VSnS2Se2 [Pm, no. 6], 2D sheet, 1 layer
functional: r2SCAN
remark: doubtful
work function: 5.96 eV

HfV2O7 [Pa-3]
functional: PBEsol
lattice constant a: 8.879 Å
expt.: a = 8.753 Å (diffraction)

TiSnTaSe6 [P3m1, no. 156], In replacing Sn, 1 in 4
functional: HSE06+D3(BJ)
substitution energy: 0.22 eV

CaRuIrSi2 (100) [I-4m2, no. 119], 8.2 Å film
functional: HSE12s
density of states within about 0.2 eV of the Fermi level: 0.377 states/eV per atom

Ag2SnS2Se [Cmc21], (100) surface, 18.3 Å film
functional: r2SCAN
electron affinity: 4.58 eV

Zn4HgSeTe4 [P1, no. 1]
functional: PBEsol
formation energy: -0.37 eV per atom

KRhF6 [R-3m], (11-20) surface, 11.3 Å film
functional: BLYP
net magnetic moment: 0.25 μB per atom

Cu3Au-type Pt3Sn, In replacing Pt, 1 in 24
functional: HSE06
substitution energy: 0.72 eV

Pd2AuZn3 [P4/mmm, no. 123], neutral Au-on-Pd antisite, 24-atom cell, from the pure elements
functional: PBEsol
formation energy: 0.76 eV

Ti5Zn2Ga5 [C2/m, no. 12]
functional: r2SCAN+SOC
remark: doubtful: it includes the strain energy of another functional's geometry
formation energy: -0.42 eV per atom

L12 Ni3Ge, Rh replacing Ge, 1 in 8
functional: LDA
remark: doubtful: it includes the strain energy of another functional's geometry
substitution energy: 2.34 eV

orthorhombic BaCu2S2 (001), 10.2 Å film
functional: r2SCAN
electron affinity: 1.86 eV

Sr2ZrSnO6 [P21/c], (010) surface, 11.5 Å film
functional: HISS
electron affinity: 2.45 eV

Y2ZnAl [P4/mmm], neutral Y vacancy, 32-atom cell
functional: r2SCAN
density of states within about 0.4 eV of the Fermi level: 0.630 states/eV per atom

Cs2UO2Cl4 [C2/m, no. 12]
functional: HSE06
theoretical widest gap near the Fermi level: 4.261 eV
theoretical gap between filled and empty levels: 4.261 eV

Mg14YSn [P-6m2, no. 187], neutral Sn-on-Mg antisite (next to 12 Mg), 32-atom cell, from the pure elements
functional: HSE06
remark: doubtful: it includes the strain energy of another functional's geometry
formation energy: -0.24 eV

RhCo (101) [P4/mmm, no. 123], 10.5 Å film
functional: HISS
net magnetic moment: 1.66 μB per atom

6R-TaSe2, Rh replacing Ta (site 1 of 2), 1 in 8
functional: r2SCAN+D3(BJ)
lattice constant a: 3.467 Å
lattice constant c: 37.77 Å
mean distance from the doped site to its 6 nearest neighbours: 2.535 Å
change in volume per atom: -0.238 %

Mg5CuO6 [C2/m], Ag substituting for Cu, 1 in 4
functional: HSE06
remark: doubtful: it includes the strain energy of another functional's geometry
substitution energy: 2.38 eV

Li3RuO4 [P2/c, no. 13]
functional: evGW0@r2SCAN
theoretical widest gap near the Fermi level: 2.923 eV
theoretical gap between filled and empty levels: 2.923 eV

Fr2Sb2As [Fmmm]
functional: PBEsol
energy of mixing from Fr2Sb3 and Fr2As3 in the Fmmm structure: 16.99 meV/atom

Mn3Ge [Pm-3n]
functional: r2SCAN
net magnetic moment: 2.76 μB per atom
expt.: Mn3Ge (D0_22, I4/mmm): saturation moment per atom 0.23 μB (298 K, composition Mn3.4Ge)

Zr4ZnC2Bi [P-6m2, no. 187], neutral C vacancy, 32-atom cell, from the pure elements
functional: PBEsol
formation energy: 2.78 eV

Ti3Ta2NbRu6 [I4/mmm, no. 139], neutral Ti vacancy (site 1 of 2), 24-atom cell, from the pure elements
functional: r2SCAN-L
remark: doubtful: it includes the strain energy of another functional's geometry
formation energy: 1.54 eV

Li2PbF6 (11-20) [P-31m, no. 162], 7.6 Å film
functional: PBEsol
mean distance to the nearest neighbour: 1.935 Å
distance between the film's outermost nuclei: 6.837 Å
shortest distance between two atoms: 1.703 Å

Ti2Si3C5 [I-4m2, no. 119]
functional: HSE06
theoretical widest gap near the Fermi level: 1.073 eV
theoretical gap between filled and empty levels: 1.073 eV

Bi2Se3 [P21/m], (100) surface, 14.4 Å film
functional: r2SCAN
surface energy: 0.12 J/m²

Ta8V [I4/mmm], Hf substituting for Ta (14-fold site), 1 in 24
functional: HSE06
remark: doubtful: it includes the strain energy of another functional's geometry
substitution energy: 0.43 eV

Ti2IrRh9 [P4/mmm, no. 123]
functional: r2SCAN
lattice constant a: 3.806 Å
lattice constant c: 11.54 Å

Gd2B3C2 [Cmmm], (010) surface, 20.5 Å film
functional: PBEsol
surface energy: 3.39 J/m²

Ti2Ge (100) [P4/nmm, no. 129], 11.0 Å film
functional: PBEsol
density of states within about 0.2 eV of the Fermi level: 1.266 states/eV per atom

RhAl8 [I4/mmm], (100) surface, 16.8 Å film
functional: PBEsol
density of states within about 0.2 eV of the Fermi level: 0.469 states/eV per atom